Simulation summary

At the PBEsol level, KLaTe2 (space group R-3m) shows a cell length a of 4.644 Å, a unit cell dimension c of 24.20 Å, a ρ_calc of 4.774 g/cm³ and an average nearest-neighbor distance of 3.283 Å. As measured, it has a = 4.666 Å (single crystal, single-crystal X-ray diffraction).

According to PBE+U, PbNbVO6 (space group R3, No. 146) has a cell length a of 10.35 Å and a unit cell dimension c of 12.06 Å.

According to PBEsol, TiCrRu2N4 (space group P3m1, No. 156) (under 2.5 GPa pressure) has a cell length a of 2.812 Å, a unit cell dimension c of 10.68 Å, a ρ_calc of 8.131 g/cm³, an average nearest-neighbor distance of 2.015 Å and an average distance from the Ru site to its 6 nearest neighbors of 2.155 Å.

According to PBEsol, CaCr4S8 (space group R-3m, No. 166) (spin polarisation off) has a cell length a of 6.146 Å, a unit cell dimension c of 21.50 Å, a ρ_calc of 3.575 g/cm³ and an average nearest-neighbor distance of 2.326 Å.

At the PBE+D3(BJ) level, β-InSe (space group P63/mmc, No. 194) (biaxially strained by +0.8% in the (0001) plane) shows a cell length a of 4.065 Å, a unit cell dimension c of 16.68 Å, a ρ_calc of 5.390 g/cm³, an average nearest-neighbor distance of 2.669 Å, a minimum first-shell distance around Se of 2.669 Å and a maximum distance from Se to its first-shell neighbors of 2.669 Å. In experiments on unstrained InSe (P63/mmc), a = 4, c = 16.62 Å (powder, X-ray diffraction). In experiments on unstrained InSe (hexagonal, P63/mmc), the density is 5.55 g/cm³.

According to LDA, NiCrO4 (space group Cmcm, No. 63) (biaxially strained by -0.8% in the (001) plane) has a cell length a of 5.341 Å, a cell parameter along the b axis of 7.801 Å, a unit cell dimension c of 5.977 Å, a ρ_calc of 4.659 g/cm³, an average nearest-neighbor distance of 1.691 Å and a minimum first-shell distance around Ni of 1.864 Å. When NiCrO4 (Cmcm) is measured, a = 5.484, b = 8.22, c = 6.127 Å (diffraction, on the paper's own axes).

According to r²SCAN, YScInN3 (space group C2/m, No. 12) (under 12 GPa pressure) has a cell length a of 10.23 Å, a cell parameter along the b axis of 4.630 Å, a unit cell dimension c of 6.558 Å, a ρ_calc of 6.556 g/cm³, an average nearest-neighbor distance of 2.255 Å and a minimum first-shell distance around Sc of 2.211 Å.

At the PBEsol level, rhombohedral Sb shows a cell length a of 4.314 Å, a unit cell dimension c of 11.03 Å, a ρ_calc of 6.827 g/cm³ and an average nearest-neighbor distance of 2.920 Å. As measured, it has a = 4.308, c = 11.274 Å and a density of 6.7 g/cm³ (cast).

At the PBE level, Si5C3Ge2 (space group I-4m2, No. 119) (under 3 GPa pressure) shows a cell length a of 3.342 Å, a unit cell dimension c of 24.78 Å, a ρ_calc of 3.861 g/cm³ and an average nearest-neighbor distance of 2.048 Å.

At the PBE+D3(BJ) level, ordered W0.75Mo0.25Se2 (space group Pmm2, No. 25) shows a cell length a of 3.277 Å, a cell parameter along the b axis of 12.76 Å, a unit cell dimension c of 5.677 Å, a ρ_calc of 8.951 g/cm³, an average nearest-neighbor distance of 2.531 Å and a minimum first-shell distance around Se of 2.527 Å.

At the LDA level, LiFeNbO4 (space group Imma, No. 74) (-1.2% [100] uniaxial strain) shows a cell length a of 5.737 Å, a cell parameter along the b axis of 6.087 Å, a unit cell dimension c of 8.532 Å, a ρ_calc of 4.898 g/cm³, an average nearest-neighbor distance of 1.972 Å and a minimum first-shell distance around Li of 1.959 Å.

At the PBEsol level, CuPt-ordered InGaAs2 (space group R3m) (+4.5% biaxial strain in the (0001) plane) shows a cell length a of 4.342 Å, a unit cell dimension c of 19.95 Å, a ρ_calc of 5.113 g/cm³, an average nearest-neighbor distance of 2.538 Å, a minimum first-shell distance around As of 2.454 Å and a maximum distance from As to its first-shell neighbors of 2.651 Å.